TlAlPAs (P3m1) by MACE-MPA-0 (machine-learned potential) → average volume per atom 25 Å3/atom
CrS2 (P-3m1) by rev-vdW-DF2 (remark: doubtful: the cells may be in different spin or electronic states, so their differences needn't come from the stated change) → ΔE (vs. R-3m phase) -49.11 meV atom⁻¹
BaCaRu2O6 (I-42m) by DFT-LDA → density of states within about 0.2 eV of the Fermi energy 0.801 states/eV per atom
Zn4GeBr4 (P-43m) by PET-OMat-S (machine-learned potential) → average volume per atom 28 Å3/atom
Pb2HfSnO6 (P4/mmm) by hybrid DFT (HSE06) → theoretical smallest valence-to-conduction band gap at the same k-point 3.642 eV
Li2TaSe2 (P-4m2) by DFT (PBEsol) (remark: doubtful: the cell is unstable against strain in DFT) → elastic modulus C11 -48.03 GPa, elastic modulus C12 136.8 GPa, elastic modulus C13 36.78 GPa, elastic modulus C33 50.56 GPa, elastic modulus C44 -10.85 GPa
HfZrS3Se (P3m1), +2% [0001] uniaxial strain by MACE-MPA-0+D3(BJ) (machine-learned potential) → lowest zone-center optical phonon frequency (negative if imaginary) 21.18 cm⁻¹
BaCaZr2O6 (P4/mmm) by DFT-LDA → average volume per atom 14 Å3/atom
Zn7Mg (P-6m2) by PET-OMat-S (machine-learned potential) → shear modulus (VRH average) 22.37 GPa, VRH Young's modulus 60.15 GPa, elastic modulus C11 88.92 GPa, elastic modulus C12 42.82 GPa, elastic modulus C13 57.89 GPa, elastic modulus C33 88.72 GPa
BaPbHfZrO6 (Pmmm), -1% [010] uniaxial strain by HSE06@PBE → theoretical smallest valence-to-conduction band gap at the same k-point 4.812 eV
Li2InBi (Fm-3m), at 2 GPa by WC → theoretical E_gap 0.0 eV
Ni5Mg4Ga (P4/m) by PET-OMat-S (machine-learned potential) → heat of formation -0.2 eV atom⁻¹
MnFePtNi (Pmmm) by MACE-MPA-0 (machine-learned potential) → average volume per atom 13 Å3/atom
SnReS2Se2 (P3m1) by DFT-LDA → average volume per atom 20 Å3/atom
tetragonal CuMnAs, (001) biaxial strain, ε = +3% by DFT-LDA → maximum local spin moment 3.320 μB [experiment: CuMnAs (tetragonal Cu2Sb type, P4/nmm): ordered moment = 3.6 μB (film, for Mn, 300 K, neutron diffraction)]
ZrPd6Ge3Si3 (P-6m2) by DFT (r2SCAN) → average volume per atom 16 Å3/atom
ZrSn2S6, two-dimensional (2D) nanosheet, biaxially strained in plane by +0.5% by PET-MAD-S 1.6+D3(BJ) (machine-learned potential) → strain energy 0.549 meV atom⁻¹, mean in-plane stress (σ_xx + σ_yy)/2 (negative in compression) 0.447 N/m
Zn5S4Se (R3m), +0.5% [1-100] uniaxial strain by DFT (PBEsol) → hole effective mass m_h* harmonically averaged over directions 0.388 mₑ, strain energy 0.074 meV atom⁻¹, stress along the uniaxial loading direction (positive for tension) 0.625 GPa
Fe4Ni (R-3m) by DFT (PBE) (remark: doubtful) → heat of formation 0.1 eV atom⁻¹
CsPbI2Br (Pmmm), input structure in space group P21/m by revPBE+D3(BJ) → theoretical E_gap 2.2 eV
Ge2As2Te5 (P-3m1) by DFT (r2SCAN) (remark: doubtful: the gap is so narrow that the bands may be inverted) → CBM effective mass 0.08 mₑ
Ag2Te (I4/mmm) by MACE-MPA-0 (machine-learned potential) → average volume per atom 25 Å3/atom [experiment: Ag2Te (P21/c): volume = 22.61 Å³/atom (diffraction)]
CdBrI (P-4m2), with the lattice vectors of HgBrI by PBE+D3(BJ) → bulk modulus K 14 GPa
NbWSe3Te (P3m1), (0001) biaxial strain, ε = +2% by LAK → theoretical E_gap 0.0 eV
InGe2NbO6 (P4/mmm) by HSE06@PBE → theoretical smallest valence-to-conduction band gap at the same k-point 2.870 eV
In2ClI (Amm2), (001) biaxial strain, ε = +3.6% by hybrid DFT (HSE06) → theoretical smallest valence-to-conduction band gap at the same k-point 1.846 eV
ScInN2 (P-3m1) by DFT (PBEsol) → hole effective mass m_h* harmonically averaged over directions 0.404 mₑ, ΔE relative to the P3m1 configuration -9.779 meV atom⁻¹
WGeSi (Cm), +2% biaxial strain in the (001) plane, other dimensions held by DFT (PBE) → ⟨d_NN⟩ 2.655 Å, minimum distance from W to its nearest neighbors 2.654 Å, distance from tungsten to the furthest atom in its first coordination sphere 2.829 Å
Al2SeS (P-6m2), -0.8% biaxial strain in the (0001) plane by PBE+D3(BJ) → average volume per atom 23 Å3/atom
Sc2AlAs3 (P-6m2) by MACE-MPA-0 (machine-learned potential) → average volume per atom 20 Å3/atom
SnZnO2 (P4mm), at 0.5 GPa by mBJ → CBM effective mass 0.56 mₑ
SrGaSn (P63/mmc) by MACE-MPA-0 (machine-learned potential) → lowest zone-center optical phonon frequency (negative if imaginary) 35.57 cm⁻¹